Calculated properties

- LiZnP (F-43m): HSEsol computed bandgap energy 1.78 eV; vs lab value: band gap 2.04 eV (optical measurement at room temperature)
- H3B7O9 (R3): DFT-PBE volume 26.5 A^3/atom
- CaLaO2(NO2) (Cm): DFT-HSE06 magnetic moment per atom 0.00 Bohr magnetons per atom
- K2MgC4 (Pn-3m): DFT-r2SCAN theoretical density 1.73 g/cm^3, cohesion energy 4.63 eV per atom
- SrCrO2 (I-42d): DFT-r2SCAN largest atomic magnetic moment 2.88 Bohr magnetons, saturation magnetization 0.00 T, FM stabilisation energy against the most favourable competing order -42 meV per magnetic atom
- SnSe2 (Fd-3m): DFT-PBE computed smallest valence-to-conduction band separation at the same k-point 0.51 eV; vs lab value: SnSe2 (CdI2 type, P-3m1): smallest direct gap 1.62 eV (single crystal, 300 K, forbidden direct transitions, optical absorption edge)
- SiH2Cl2 (Cmcm): DFT-HSE06 computed smallest valence-to-conduction band separation at the same k-point 6.92 eV
- (ClO2)ClO4 (P1): r²SCAN+rVV10 magnetic moment per atom 0.00 Bohr magnetons per atom
- PtTe (R-3m): r²SCAN+rVV10 volume 22.9 A^3/atom; vs lab value: volume 22.65 Å³/atom (diffraction)
- anti-CdI2-type Ag2O: r²SCAN+D4 (remark: the magnetic order is undecided) largest atomic magnetic moment 0.24 Bohr magnetons, saturation magnetization 0.10 T, absolute spin polarisation at the Fermi level 43 %, FM stabilisation energy against the most favourable competing order 3 meV per magnetic atom
- SrMgVN3 (Cc): DFT-r2SCAN magnetic moment per atom 0.00 Bohr magnetons per atom
- LiSc5S8 (P-1): DFT-HSE06 computed smallest valence-to-conduction band separation at the same k-point 2.65 eV
- Cs3Ag3P2 (P63/mmc): DFT-r2SCAN E_form -0.31 eV per atom
- Cu4TiS4 (I-42m): r²SCAN+rVV10 computed smallest valence-to-conduction band separation at the same k-point 1.66 eV
- Li3MnFe2F12 (P21/c): r²SCAN+U (remark: the magnetic order is undecided) magnetic moment per atom 0.22 Bohr magnetons per atom
- arsenopyrite FeAsS: DFT-r2SCAN magnetic moment per atom 0.00 Bohr magnetons per atom